Calculated properties

rhombohedral Ga7P3As2Sb2 [R3m, No. 160] by DFT-PBEsol -> lowest optical phonon frequency at Γ (imaginary shown as negative) 31.71 cm-1, average κL at 300 K 14.74 W/m·K, basal-plane (⊥ c) lattice thermal conductivity at T = 300 K 17.41 W/m·K, lattice thermal conductivity κL along c at 300 K 9.405 W/m·K, mean phonon thermal conductivity κph at 300 K, excluding phonon-isotope scattering 15.03 W/m·K
tetragonal Sr2Ca2Bi2S [I4/mmm, No. 139], -4.5% uniaxial strain along [001] by DFT-PBEsol -> strain energy per atom 19.52 meV per atom, σ (uniaxial, tension positive) -4.453 GPa
Y2Cu3Zn [Cm] by DFT-PBEsol -> density of states within about 0.2 eV of the Fermi energy 0.661 states/eV per atom, Hill shear modulus 21.74 GPa, isotropic Young's modulus in the Voigt–Reuss–Hill (VRH) scheme 60.36 GPa, direction-averaged Drude plasma frequency 4.018 eV, direction-averaged ρλ 13.70 10⁻¹⁶ Ω m², ν_VRH 0.388
orthorhombic Al2Te5 [Cmc21, No. 36], +2% biaxial strain in the (001) plane, other dimensions held by PET-OMAD-S+D3(BJ) (machine-learned potential) -> strain energy per atom 5.006 meV per atom, ⟨σ∥⟩ (tension positive) 1.297 GPa
trigonal V5Mo [P-3m1, No. 164], +1.2% biaxial strain in the (0001) plane by DFT-PBEsol -> cell volume per atom 13.4 Å^3/atom
monoclinic WC [P21/m, No. 11] by LDA (VWN) -> density of states within about 0.4 eV of the Fermi energy 0.415 states/eV per atom
γ-TeO2 by HISS -> computed min. direct gap 5.100 eV [experimental value: TeO2 (alpha-TeO2 (paratellurite), P41212): smallest direct gap 3.79 eV (powder, diffuse reflectance spectroscopy)]
Ba3CaRu2O9 [P-3m1] by SCAN -> density of states within about 0.4 eV of the Fermi energy 0.618 states/eV per atom
2H-AlP, -1.6% biaxial strain in the (0001) plane by DFT-PBEsol -> strain energy per atom 6.343 meV per atom, ⟨σ∥⟩ (tension positive) -3.152 GPa
Rb4Pt2S2TeSe [Cm] by PET-OMAD-S (machine-learned potential) -> formation enthalpy -0.86 eV/atom
tetragonal ScTiNbAu [P4mm, No. 99] by r²SCAN+SOC -> density of states within about 0.2 eV of the Fermi energy 1.119 states/eV per atom
Au4Ag [I4/mmm] by DFT (LDA) -> cell volume per atom 16.7 Å^3/atom